Computed values

Sr3NbSb3O (Pnma)
functional: DFT-HSE06
calculated direct gap Eg^dir: 1.29 eV

FeTiTe (F-43m)
functional: DFT-HSE06
calculated direct gap Eg^dir: 2.63 eV

KCd(NO2)3 (R3)
functional: DFT-HSE06
calculated direct gap Eg^dir: 4.14 eV

In3P2SCl (Pmn21)
functional: DFT-HSE06
calculated direct gap Eg^dir: 1.75 eV

silver bismuth diselenide (Fdd2)
functional: DFT-HSE06
calculated direct gap Eg^dir: 0.89 eV

LiZnBO3 (C2/c)
functional: DFT-HSE06
calculated direct gap Eg^dir: 5.93 eV
density: 3.59 g/cm³
decomposition energy (negative if stable): -6 meV/atom

NO2Cl (P21)
functional: DFT-HSE06
calculated direct gap Eg^dir: 4.76 eV

ZrTaN3 (C2/m)
functional: DFT-HSE06
calculated direct gap Eg^dir: 1.29 eV

MgGa2Ge2O8 (P21/c)
functional: DFT-r2SCAN
calculated direct gap Eg^dir: 3.84 eV

KNaSiF6 (P312)
functional: DFT-HSE06
calculated direct gap Eg^dir: 9.32 eV

BeThO3 (P21/m)
functional: DFT-HSE06
calculated direct gap Eg^dir: 5.81 eV

germanium(II) sulfide (Cmcm)
functional: DFT-HSE06
calculated direct gap Eg^dir: 0.71 eV
observed: GeS (Pnma): smallest direct gap 1.6 eV (single crystal, room-temperature absorption)

BeB2N2 (P3m1)
functional: DFT-r2SCAN
calculated direct gap Eg^dir: 3.85 eV

NaNH2 (C2/c)
functional: r2SCAN+D3
calculated direct gap Eg^dir: 3.07 eV

K3Na3(NO2)Br5 (P-1)
functional: DFT-HSE06
calculated direct gap Eg^dir: 4.62 eV

bismuth selenide bromide (P3m1)
functional: DFT-HSE06
calculated direct gap Eg^dir: 1.87 eV
observed: BiSeBr (Pnma): smallest direct gap 1.54 eV (film, room-temperature photoluminescence peak)

tungsten(IV) sulfide (P31m)
functional: DFT-HSE06
calculated direct gap Eg^dir: 1.10 eV
observed: WS2 (phase not stated): smallest direct gap 1.93 eV (single crystal, 5 K, exciton transition at K point, optical absorption)

tetradymite-type Sb2Te2Se (R-3m)
functional: DFT-HSE06
calculated direct gap Eg^dir: 0.35 eV
observed: band gap 0.34 eV (296 K, optical transmission)

Sr2(BH4)I3 (Pm)
functional: DFT-HSE06
calculated direct gap Eg^dir: 4.75 eV

Mg2GeAs2 (Cm)
functional: DFT-HSE06
calculated direct gap Eg^dir: 0.87 eV
density: 4.03 g/cm³
decomposition energy (negative if stable): 186 meV/atom

caesium silver bismuth chloride double perovskite (Fm-3m)
functional: r2SCAN+rVV10
calculated direct gap Eg^dir: 3.16 eV

Na2MnSbCl (P4/nmm)
functional: DFT-HSE06
calculated direct gap Eg^dir: 1.56 eV
calculated band gap with SOC: 1.32 eV

Tl2CdSe2 (P-4m2)
functional: r2SCAN+rVV10
calculated direct gap Eg^dir: 1.61 eV

Sn3(PO4)F3 (R3)
functional: DFT-HSE06
calculated direct gap Eg^dir: 4.92 eV
observed: band gap 4.31 eV (powder, 295 K, diffuse reflectance)

CuC4N3 (Pmn21)
functional: DFT-HSE06
calculated direct gap Eg^dir: 3.79 eV

Ba3Ce2O7 (Cmc21)
functional: DFT-HSE06
calculated direct gap Eg^dir: 4.12 eV

LiMnSb (P4/nmm)
functional: DFT-HSE06
calculated direct gap Eg^dir: 1.78 eV

RhI2Cl (C2/m)
functional: DFT-HSE06
calculated direct gap Eg^dir: 2.13 eV

Hg3SnF6 (C2/m)
functional: DFT-HSE06
calculated direct gap Eg^dir: 3.13 eV

LuBi2AuO4 (P4/mmm)
functional: DFT-HSE06
calculated direct gap Eg^dir: 0.96 eV

CsRbW2O6F2 (P1)
functional: DFT-HSE06
calculated direct gap Eg^dir: 3.79 eV

NaGeP (R3m)
functional: DFT-r2SCAN
calculated direct gap Eg^dir: 1.80 eV